{"formula": "Mg2SiO4", "sg": "Cmc2_1, orthorhombic", "case": "+2.4% biaxial strain in the (001) plane", "xc": "r²SCAN", "lattice constant a [Å]": 2.831, "lattice constant b [Å]": 9.601, "lattice constant c [Å]": 9.253, "density [g/cm³]": 3.716, "mean distance to the nearest neighbour [Å]": 1.856, "shortest distance from Mg to its first shell of neighbours [Å]": 2.017, "experimental value": "unstrained Mg2SiO4 (forsterite, Pnma): density 3.224 g/cm³ (single crystal, 298 K)"}
{"formula": "BaPb3S4", "sg": "Cmmm", "case": "-0.8% uniaxial strain along [010]", "xc": "r²SCAN", "lattice constant a [Å]": 8.624, "lattice constant b [Å]": 12.07, "lattice constant c [Å]": 4.314, "density [g/cm³]": 6.560, "mean distance to the nearest neighbour [Å]": 2.999, "shortest distance from Pb to its first shell of neighbours [Å]": 2.964}
{"formula": "rock-salt AlAs", "xc": "r²SCAN", "lattice constant a [Å]": 5.259, "density [g/cm³]": 4.654, "mean distance to the nearest neighbour [Å]": 2.629, "mean distance from As to its 6 nearest neighbours [Å]": 2.629, "experimental value": "AlAs (zincblende, F-43m): density 3.76 g/cm³"}
{"formula": "Al3NAs2", "sg": "I-4m2", "case": "+0.75% uniaxial strain along [110]", "xc": "r²SCAN", "lattice constant a [Å]": 3.739, "lattice constant c [Å]": 15.25, "density [g/cm³]": 3.816, "mean distance to the nearest neighbour [Å]": 2.216, "shortest distance from Al to its first shell of neighbours [Å]": 2.042, "longest distance from Al to its first shell of neighbours [Å]": 2.390}
{"formula": "Mg2Zn3STe4", "sg": "R3m, rhombohedral", "xc": "r²SCAN", "lattice constant a [Å]": 4.310, "lattice constant c [Å]": 52.83, "density [g/cm³]": 4.615, "mean distance to the nearest neighbour [Å]": 2.597}
{"formula": "Mg2CdS2Se", "sg": "Cmc2_1, orthorhombic", "xc": "r²SCAN", "lattice constant a [Å]": 12.42, "lattice constant b [Å]": 7.137, "lattice constant c [Å]": 6.667, "density [g/cm³]": 3.417, "mean distance to the nearest neighbour [Å]": 2.487}
{"formula": "RhInO4", "sg": "P2_1/c, monoclinic", "xc": "r²SCAN", "lattice constant a [Å]": 5.659, "lattice constant b [Å]": 4.723, "lattice constant c [Å]": 5.499, "density [g/cm³]": 6.725, "mean distance to the nearest neighbour [Å]": 1.961, "β of the conventional cell [°]": 108.8}
{"formula": "ScInAl2N4", "sg": "Cm, monoclinic", "xc": "HSE06", "lattice constant a [Å]": 10.09, "lattice constant b [Å]": 3.056, "lattice constant c [Å]": 5.349, "density [g/cm³]": 5.516, "mean distance to the nearest neighbour [Å]": 2.090, "β of the conventional cell [°]": 100.1}
{"formula": "Mg3Zn3S2Te3Se", "sg": "Cm, monoclinic", "case": "+1% uniaxial strain along [010]", "xc": "r²SCAN", "lattice constant a [Å]": 18.13, "lattice constant b [Å]": 4.250, "lattice constant c [Å]": 8.487, "density [g/cm³]": 4.153, "mean distance to the nearest neighbour [Å]": 2.502, "shortest distance from Mg to its first shell of neighbours [Å]": 2.501}
{"formula": "Ge2Sn4Se5Te", "sg": "P3m1, trigonal", "xc": "r²SCAN", "lattice constant a [Å]": 4.166, "lattice constant c [Å]": 21.82, "density [g/cm³]": 5.785, "mean distance to the nearest neighbour [Å]": 2.811, "shortest distance from Ge to its first shell of neighbours [Å]": 2.715, "longest distance from Ge to its first shell of neighbours [Å]": 3.133}
{"formula": "BeZnSeTe", "sg": "Pmm2", "case": "+1.2% uniaxial strain along [001]", "xc": "r²SCAN", "lattice constant a [Å]": 3.963, "lattice constant b [Å]": 3.994, "lattice constant c [Å]": 5.753, "density [g/cm³]": 5.124, "mean distance to the nearest neighbour [Å]": 2.388, "shortest distance from Te to its first shell of neighbours [Å]": 2.446}
{"formula": "Ca3InO", "sg": "Pm-3m, cubic", "case": "at 4 GPa", "xc": "r²SCAN", "lattice constant a [Å]": 4.758, "density [g/cm³]": 3.871, "mean distance to the nearest neighbour [Å]": 2.576, "shortest distance from In to its first shell of neighbours [Å]": 3.364, "longest distance from In to its first shell of neighbours [Å]": 3.364, "change in volume [%]": -6.317}
{"formula": "NaCl-type SrS", "xc": "PBEsol", "lattice constant a [Å]": 5.977, "density [g/cm³]": 3.724, "mean distance to the nearest neighbour [Å]": 2.988, "mean distance from Sr to its 6 nearest neighbours [Å]": 2.988, "experimental value": "a = 6.02 Å (298 K), density 3.7 g/cm³ (NaCl type)"}
{"formula": "LaCuS2", "sg": "P3m1, trigonal", "case": "at 2 GPa", "xc": "r²SCAN", "lattice constant a [Å]": 4.062, "lattice constant c [Å]": 6.195, "density [g/cm³]": 5.001, "mean distance to the nearest neighbour [Å]": 2.439, "shortest distance from Cu to its first shell of neighbours [Å]": 2.267, "longest distance from Cu to its first shell of neighbours [Å]": 2.432, "experimental value": "LaCuS2 (monoclinic, P21/c) at ambient pressure: density 5.3 g/cm³ (single crystal, X-ray density)"}
{"formula": "Ge2STe", "sg": "R3m, rhombohedral", "xc": "r2SCAN+rVV10", "lattice constant a [Å]": 3.977, "lattice constant c [Å]": 20.77, "density [g/cm³]": 5.340, "mean distance to the nearest neighbour [Å]": 2.667, "shortest distance from Te to its first shell of neighbours [Å]": 2.770, "longest distance from Te to its first shell of neighbours [Å]": 2.770}
{"formula": "FrBe2BO3F2", "sg": "R32, rhombohedral", "xc": "r²SCAN", "lattice constant a [Å]": 4.464, "lattice constant c [Å]": 22.02, "density [g/cm³]": 4.428, "mean distance to the nearest neighbour [Å]": 1.629, "shortest distance from Fr to its first shell of neighbours [Å]": 3.028, "longest distance from Fr to its first shell of neighbours [Å]": 3.028}
{"formula": "wurtzite ZnSe", "case": "at 1 GPa", "xc": "PBEsol", "lattice constant a [Å]": 3.960, "lattice constant c [Å]": 6.510, "density [g/cm³]": 5.424, "mean distance to the nearest neighbour [Å]": 2.429, "shortest distance from Zn to its first shell of neighbours [Å]": 2.429, "longest distance from Zn to its first shell of neighbours [Å]": 2.433, "experimental value": "ZnSe (hexagonal, P63mc) at ambient pressure: a = 4, c = 6.54 Å; ZnSe (wurtzite, P63mc) at ambient pressure: density 5.28 g/cm³"}
{"formula": "Sr6SiGeO2", "sg": "Imm2, orthorhombic", "case": "at 2 GPa", "xc": "r²SCAN", "lattice constant a [Å]": 7.025, "lattice constant b [Å]": 9.955, "lattice constant c [Å]": 7.073, "density [g/cm³]": 4.421, "mean distance to the nearest neighbour [Å]": 2.640, "shortest distance from Ge to its first shell of neighbours [Å]": 3.140}
{"formula": "Tl2ZrCl4IBr", "sg": "Cm, monoclinic", "case": "+4.5% biaxial strain in the (001) plane", "xc": "r²SCAN", "lattice constant a [Å]": 13.76, "lattice constant b [Å]": 7.505, "lattice constant c [Å]": 7.227, "density [g/cm³]": 4.648, "mean distance to the nearest neighbour [Å]": 2.734, "shortest distance from Cl to its first shell of neighbours [Å]": 2.469}
{"formula": "AgCuIn2Te4", "sg": "I-4, tetragonal", "case": "at 4 GPa", "xc": "HSE06", "lattice constant a [Å]": 6.210, "lattice constant c [Å]": 12.43, "density [g/cm³]": 6.315, "mean distance to the nearest neighbour [Å]": 2.617, "shortest distance from Te to its first shell of neighbours [Å]": 2.542, "longest distance from Te to its first shell of neighbours [Å]": 2.762}
{"formula": "wurtzite GaN", "sg": "P63mc", "xc": "HSE06", "lattice constant a [Å]": 3.185, "lattice constant c [Å]": 5.178, "density [g/cm³]": 6.114, "mean distance to the nearest neighbour [Å]": 1.945, "shortest distance from N to its first shell of neighbours [Å]": 1.945, "longest distance from N to its first shell of neighbours [Å]": 1.953, "experimental value": "a = 3.189, c = 5.186 Å (wurtzite, 298 K), density 6.1 g/cm³ (wurtzite, 300 K)"}
{"formula": "cubic BaMoO3", "case": "-3% uniaxial strain along [111]", "xc": "r²SCAN", "lattice constant a [Å]": 4.023, "density [g/cm³]": 7.179, "mean distance to the nearest neighbour [Å]": 2.171, "shortest distance from Mo to its first shell of neighbours [Å]": 2.012, "longest distance from Mo to its first shell of neighbours [Å]": 2.012, "mean transverse strain [%]": 0.904, "experimental value": "unstrained BaMoO3 (cubic perovskite, Pm-3m): a = 4.04 Å, density 7.08 g/cm³ (theoretical density)"}
{"formula": "Mg3Te2S", "sg": "Cc, monoclinic", "case": "-0.75% biaxial strain in the (001) plane", "xc": "r²SCAN", "lattice constant a [Å]": 7.519, "lattice constant b [Å]": 13.06, "lattice constant c [Å]": 7.574, "density [g/cm³]": 3.401, "mean distance to the nearest neighbour [Å]": 2.568, "shortest distance from Mg to its first shell of neighbours [Å]": 2.465}
{"formula": "SrCuSeF", "sg": "P4/nmm", "case": "-2% uniaxial strain along [110]", "xc": "HSE06", "lattice constant a [Å]": 4.045, "lattice constant c [Å]": 8.959, "density [g/cm³]": 5.646, "mean distance to the nearest neighbour [Å]": 2.502, "shortest distance from F to its first shell of neighbours [Å]": 2.477, "longest distance from F to its first shell of neighbours [Å]": 2.477, "experimental value": "unstrained SrCuSeF (P4/nmm): a = 4.063, c = 8.842 Å (diffraction)"}